Calculated properties

orthorhombic PdBr2 [Pnma]; DFT-r2SCAN; average volume per atom: 29.3 Å³ per atom; vs measured: PdBr2 (C2/c): volume 27.39 Å³/atom (diffraction)
trigonal Al4GeSiAs4 [P3m1]; DFT-HSE06; calculated band-gap energy: 0.53 eV
orthorhombic Ni2Te [Pnma]; DFT-r2SCAN; average volume per atom: 15.1 Å³ per atom
tetragonal Al4SnSb2Te [I-4]; r2SCAN+rVV10; average volume per atom: 29.6 Å³ per atom
BiScTe3 [R3m]; r2SCAN+rVV10; total magnetic moment per atom: 0.00 μB/atom
tetragonal HfTaCN [P4/mmm]; DFT-r2SCAN; ΔE_f: -1.24 eV/atom
NbTe3 [Cmcm]; vdW-DF3-opt2; ρ: 7.52 g/cm^3; decomposition energy ΔE_d (compound minus competing phases): 0 meV atom⁻¹; density of states at the Fermi energy: 0.48 per eV per atom
rhombohedral NiSiO3 [R-3], temperature: 300; r2SCAN+U; 4-phonon to total scattering rate ratio τ_4ph⁻¹/τ_tot⁻¹ for heat-carrying modes (phonon BTE, r2SCAN+U, 300 K): 3.0 %; Λ_50 (r2SCAN+U phonon BTE, 300 K): 72.2 nm
orthorhombic RuWO4 [P2_12_12]; r2SCAN+U; average volume per atom: 10.5 Å³ per atom
eulytine (Bi4Si3O12); r2SCAN+rVV10 with the gap of HSE06, with independent particles; maximum principal long-wavelength index of refraction: 1.98; E_0 (Wemple-DiDomenico model): 9.1 eV
rhombohedral BaTiO3; DD-RSH-CAM with spin-orbit coupling; calculated band-gap energy: 4.96 eV; vs measured: BaTiO3 (P4mm): band gap 3.3 eV (n-type)
monoclinic LaCuO3 [C2/c]; r2SCAN+U; calculated band-gap energy: 0.66 eV
rhombohedral Ba3Lu4O9 [R3], temperature: 300; DFT-HSE06; κ_L along the highest-κ_L direction (BTE, HSE06, 300 K): 1.55 W m-1 K-1; orientation-averaged phonon thermal conductivity at 300 K excluding phonon-isotope scattering (BTE with the HSE06 hybrid functional): 1.46 W m-1 K-1; proportion of heat-carrying phonon scattering due to 4-phonon interactions at 300 K (Peierls-Boltzmann equation, HSE06 hybrid functional): 8.5 %; κ-weighted median phonon MFP (HSE06, BTE, 300 K): 5.7 nm; κ_ph(300 K) along a from HSE06 Boltzmann transport calculations: 1.41 W m-1 K-1; HSE06 phonon thermal conductivity in the b direction at 300 K from Boltzmann transport theory: 1.41 W m-1 K-1
monoclinic Ni2(PO4)F [Cc]; DFT-r2SCAN; ΔE_f: -1.96 eV/atom
orthorhombic Sn2Ge3SiO12 [Cmm2], (100) face; DFT-r2SCAN; surface energy per unit area: 1.12 J m⁻²
cubic NaBiTe2 [Fd-3m], (210) face; r2SCAN+rVV10; surface energy per unit area: 0.43 J m⁻²
cubic ScMo2O6N [Pa-3]; DFT-r2SCAN; average volume per atom: 18.9 Å³ per atom
triclinic BP7O10N6 [P1]; DFT-r2SCAN; average volume per atom: 12.0 Å³ per atom
CaC2-type CeC2; DFT-r2SCAN; ρ: 5.87 g/cm^3; decomposition energy ΔE_d (compound minus competing phases): -1 meV atom⁻¹; E_coh: 6.71 eV/atom; density of states at the Fermi energy: 0.66 per eV per atom; vs measured: density 5.47 g/cm³
hexagonal Lu2Al3C3N [P6_3/mmc], temperature: 900, bands: hse06, carriers: electrons, doping: 19; strained cells' levels (r2SCAN, without spin-orbit coupling); deformation potential Ξ of the conduction band: 4.6 eV
orthorhombic CuB3SeS3 [Immm], (101) face; DFT-r2SCAN; surface energy per unit area: 0.13 J m⁻²
monoclinic Ca2Te7O16 [C2], (001) face; DFT-r2SCAN; ionization potential: 6.08 eV
cubic DyNi4In [F-43m]; DFT-r2SCAN; average volume per atom: 14.1 Å³ per atom
tetragonal Sc3Te2Se [I4/mmm], (001) face; r2SCAN+rVV10; workfunction: 3.47 eV